DFT results

Mg2SnSiO6 (space group R3), +3.6% uniaxial strain along [0001]; MACE-MPA-0+D3(BJ) (machine-learned potential); cell volume per atom 10.4 Å^3/atom
Cu3Ga2AlO6 (space group C2/m); SevenNet-0 (machine-learned potential); cell volume per atom 11.0 Å^3/atom
W2MoC3 (space group P-6m2), +2% uniaxial strain along [11-20]; r2SCAN; cell volume per atom 10.6 Å^3/atom
ZrPCl (space group P3m1), +0.8% biaxial strain in the (0001) plane; PET-OMat-S+D3(BJ) (machine-learned potential); cell volume per atom 23.0 Å^3/atom
Mg3ZnO4 (space group Pmm2), -1.5% biaxial strain in the (010) plane; PBEsol; cell volume per atom 10.9 Å^3/atom
HfGeO4 (space group I4_1/a), +1.5% uniaxial strain along [110]; PBE; cell volume per atom 10.7 Å^3/atom; vs experiment: unstrained HfGeO4 (I41/a): volume 10.34 Å³/atom (diffraction)
HfCoSi4 (space group Amm2); PBEsol; cell volume per atom 13.7 Å^3/atom
hexagonal MnFeP; PET-OMat-S (machine-learned potential); cell volume per atom 11.3 Å^3/atom
Hf2TiNiSi8 (space group Pm); PBEsol; cell volume per atom 14.9 Å^3/atom
Mg6CdFeO8 (space group P4/mmm), -0.5% biaxial strain in the (001) plane; PBE; cell volume per atom 10.3 Å^3/atom
SrGe2O5 (space group P-1); r2SCAN; cell volume per atom 12.0 Å^3/atom
PdNiIn3 (space group P3m1), -1.5% uniaxial strain along [0001]; PET-OMAD-S (machine-learned potential); cell volume per atom 18.4 Å^3/atom
Sr2TiRuO6 (space group I4/m); PBEsol; cell volume per atom 11.8 Å^3/atom
α-cristobalite SiO2; BKS (force field); cell volume per atom 13.2 Å^3/atom; vs experiment: volume 14.11 Å³/atom (10 K, diffraction)
Na2O (space group Pn-3m), at 2 GPa; PBE+D3(BJ); cell volume per atom 19.5 Å^3/atom; vs experiment: Na2O (Fm-3m) at ambient pressure: volume 14.25 Å³/atom (diffraction)
ordered GaSe0.5S0.5 (space group P3m1); PBE+D3(BJ); cell volume per atom 23.1 Å^3/atom
Ga2NP (space group P3m1); SCAN; cell volume per atom 15.6 Å^3/atom
GeSi2N4 (space group R3m), -2.4% uniaxial strain along [1-100]; CHGNet 0.3.0 (machine-learned potential); cell volume per atom 9.0 Å^3/atom
BC8 Sn; PET-OMat-S (machine-learned potential); cell volume per atom 32.9 Å^3/atom; vs experiment: Sn (I41/amd): volume 27.05 Å³/atom (diffraction)
Ga4Al2P5As (space group Pmm2), -1.5% uniaxial strain along [010]; GFN1-xTB (tight binding); cell volume per atom 22.1 Å^3/atom
ZrSe2 (space group P4_2/nmc); PET-OMAD-S (machine-learned potential); cell volume per atom 23.3 Å^3/atom
CoGe2 (space group Cmce); PBEsol; cell volume per atom 14.0 Å^3/atom
CoPt3Ni2 (space group C2/m), +1.5% biaxial strain in the (001) plane; PBEsol; cell volume per atom 13.2 Å^3/atom
Ti2Ta2NbVC6 (space group Amm2), -1.5% uniaxial strain along [001]; CHGNet 0.3.0 (machine-learned potential); cell volume per atom 10.6 Å^3/atom